Calculated properties

When SrCaCd4Se6 [C2] is calculated with r²SCAN, the formation energy is -1.20 eV per atom. When Sr2Mg2HfScPt4 [C222] is calculated with PET-OMat-S (machine-learned potential), the formation energy is -0.88 eV per atom. When WSi5C6 [P3m1] is calculated with HSE06, the formation energy is -0.07 eV per atom. As measured, Zr2Ga (I4/mcm) has a formation enthalpy of -160 kJ/mol (give or take 0.022, by direct synthesis calorimetry). We ran MACE-MPA-0 (machine-learned potential) on Zr2Ga [P63/mmc] and found that its formation energy is -0.44 eV per atom. We ran r²SCAN on ZnGe2 [Fm-3m] and found that its formation energy is 0.32 eV per atom. When Cd5SSe3Te [I4mm] is calculated with r²SCAN, the formation energy is -0.59 eV per atom. We ran PBEsol on Ta5NbN6 [P-62m] and found that its formation energy is -1.26 eV per atom. When InGaBAs3 [Cm] is calculated with HSE06 (remark: doubtful: it includes the strain energy of another functional's geometry), the formation energy is -0.15 eV per atom.